First-principles data

formula	space group	case	method	volume [Å³ per atom]	measured
AlB2-type molybdenum diboride	-	at a pressure of 16 GPa	PET-MAD-S 1.6 (machine-learned potential)	8.2	MoB2 (P6/mmm) at ambient pressure: volume 8.14 Å³/atom (diffraction)
rhombohedral calcium metagermanate	R-3c, #167	-	SevenNet-l3i5 (machine-learned potential)	15.0	CaGeO3 (Pnma): volume 10.32 Å³/atom (diffraction)
orthorhombic Mo2IrCu	Pmm2, #25	-	r²SCAN	14.2	-
tetragonal GaAl2As3	I-4m2, #119	-	GFN1-xTB (tight binding)	22.4	-
elpasolite K2NaInF6	-	-	PET-OMAD-S (machine-learned potential)	15.9	-
tetragonal WMoAgAl5	P4/mmm, #123	-	PBEsol	15.2	-
cubic aluminium	Fm-3m, #225	-	PBE	16.5	volume 16.60 Å³/atom (diffraction)
TaWN2	P-6m2	-	LDA	10.2	-
rock-salt strontium monoselenide	-	-	PBEsol	29.7	volume 30.23 Å³/atom (diffraction)
cubic RhAl3	Pm-3m, #221	-	PBEsol	14.2	-
cubic Laves phase SrPd2	-	-	PBE	20.7	volume 19.77 Å³/atom (diffraction)
Ti	P6/mmm	+0.5% uniaxial strain along [1-100]	r²SCAN	17.1	unstrained Ti (P63/mmc): volume 17.66 Å³/atom (diffraction)
tetragonal TaRuRhTi	P4mm, #99	-	PBEsol	14.9	-
rock-salt YAs	Fm-3m	-	PET-OMat-S (machine-learned potential)	24.8	volume 24.21 Å³/atom (diffraction)
C54 titanium disilicide	-	-	r²SCAN	14.0	volume 14.14 Å³/atom (diffraction)
cubic diamond (carbon)	-	-	PBEsol	5.6	volume 5.67 Å³/atom (diffraction)
TaNbC	P3m1	-	AM05	13.7	-
stumpflite (PtSb)	-	-	PBEsol+SOC	20.6	volume 20.10 Å³/atom (diffraction)
Ti2CS MAX phase	-	-	PW91	12.5	volume 12.49 Å³/atom (diffraction)
hexagonal lithium borocarbide	P63/mmc, #194	+0.5% strain applied along the [1-100] axis	CHGNet 0.3.0 (machine-learned potential)	7.8	-
zinc-blende CdTe	F-43m	at 1.5 GPa	PET-OMat-S (machine-learned potential)	35.0	CdTe (F-43m) at ambient pressure: volume 34.01 Å³/atom (diffraction)
zinc-blende indium(III) phosphide	F-43m, #216	-	PBE	26.4	volume 25.41 Å³/atom (diffraction)
cubic MgCNi3	Pm-3m, #221	-	PET-OMat-S (machine-learned potential)	11.1	-
monoclinic LaYCu2O4	P2/m, #10	-	MACE-MPA-0 (machine-learned potential)	17.1	-